Crystal, Space group, experimental value, Method, Remark, Result
NiFe3O6, R3, -, CHGNet 0.3.0 (machine-learned potential), -, GH 47.89 GPa; E_VRH 125.2 GPa; c11 187.1 GPa; c12 86.44 GPa; c13 73.37 GPa; c33 145.3 GPa
ordered IrGe0.25Si0.75, R3, -, SevenNet-0 (machine-learned potential), -, GH 20.05 GPa; E_VRH 58.41 GPa; c11 281.3 GPa; c12 205.6 GPa; c13 190.6 GPa; c33 278.9 GPa
Y2HfGeO7, Cm, -, PBEsol, -, GH 39.16 GPa; E_VRH 105.3 GPa; Poisson's ratio νH in the Hill approximation 0.344; polycrystalline longitudinal elastic wave velocity vl 5.496 km s⁻¹; polycrystalline shear wave velocity 2.679 km s⁻¹
AgW2O6, Fm-3m, -, PET-OMAD-S (machine-learned potential), -, GH 104.3 GPa; E_VRH 272.6 GPa; c11 537.7 GPa; c12 84.17 GPa; c44 58.26 GPa; Poisson's ratio νH in the Hill approximation 0.307
GeSb4Se4, P-3m1, -, LDA, doubtful, GH 32.30 GPa; E_VRH 79.87 GPa; c11 108.2 GPa; c12 28.45 GPa; c13 34.22 GPa; c33 59.63 GPa
HfAsI, P3m1, -, PET-OMAD-S+D3(BJ) (machine-learned potential), -, GH 26.35 GPa; E_VRH 63.80 GPa; c11 92.95 GPa; c12 22.53 GPa; c13 13.54 GPa; c33 57.14 GPa
CoCu, R-3m, -, EAM (force field), -, GH 61.05 GPa; E_VRH 159.9 GPa; c11 253.1 GPa; c12 102.7 GPa; c13 74.07 GPa; c33 256.5 GPa
ZnTe, F-43m, "shear modulus = 23.4 GPa, Young's modulus = 61.3 GPa (bulk sample, nanoindentation), C11 = 71.3 GPa (cubic), C12 = 40.78 GPa (cubic, single crystal, 298 K), C44 = 31.3 GPa (B3, single crystal, 295 K)", PBEsol, -, GH 24.17 GPa; E_VRH 62.58 GPa; c11 71.56 GPa; c12 40.24 GPa; c44 32.35 GPa
Y2InN3, P-3m1, -, PBE, -, GH 86.55 GPa; E_VRH 219.4 GPa; c11 304.5 GPa; c12 96.12 GPa; c13 80.20 GPa
indium nitride (InN), -, "C12 = 104 GPa (298 K); InN (P63mc): C11 = 225 GPa (film, grazing-incidence inelastic x-ray scattering), C13 = 108 GPa (film, grazing-incidence inelastic x-ray scattering), C33 = 265 GPa (film, grazing-incidence inelastic x-ray scattering)", PET-OMat-S (machine-learned potential), -, GH 55.64 GPa; E_VRH 144.4 GPa; c11 198.5 GPa; c12 84.21 GPa; c13 76.80 GPa; c33 198.6 GPa
Zn2InAlO5, P63/mmc, -, MACE-MPA-0 (machine-learned potential), -, GH 51.09 GPa; E_VRH 138.0 GPa; c11 219.3 GPa; c12 116.0 GPa; c13 111.7 GPa; c33 269.4 GPa
TlInNP, R3m, -, PET-MAD-S 1.6 (machine-learned potential), -, GH 31.01 GPa; E_VRH 82.52 GPa; c11 126.5 GPa; c12 55.07 GPa; c13 52.22 GPa; c33 162.1 GPa
MoCoSi4, R-3m, -, PET-OMat-S (machine-learned potential), -, GH 77.15 GPa; E_VRH 199.8 GPa; c11 231.0 GPa; c12 134.0 GPa; c13 103.6 GPa; c33 322.7 GPa
TlInPAs, Pmm2, -, PET-OMat-S (machine-learned potential), -, GH 24.04 GPa; E_VRH 61.45 GPa; Poisson's ratio νH in the Hill approximation 0.278; polycrystalline longitudinal elastic wave velocity vl 3.595 km s⁻¹; polycrystalline shear wave velocity 1.994 km s⁻¹; θD from elastic constants 214.8 K
Rb2KCrF6, Fm-3m, -, PBE, -, GH 15.52 GPa; E_VRH 40.68 GPa; c11 77.72 GPa; c12 14.81 GPa; c44 9.26 GPa; largest local magnetic moment (spin contribution) 2.808 μB
SnCuPF, P4/mmm, -, PET-MAD-S 1.6 (machine-learned potential), -, GH 35.16 GPa; E_VRH 90.82 GPa; c11 96.99 GPa; c12 38.82 GPa; c13 34.11 GPa; c33 320.1 GPa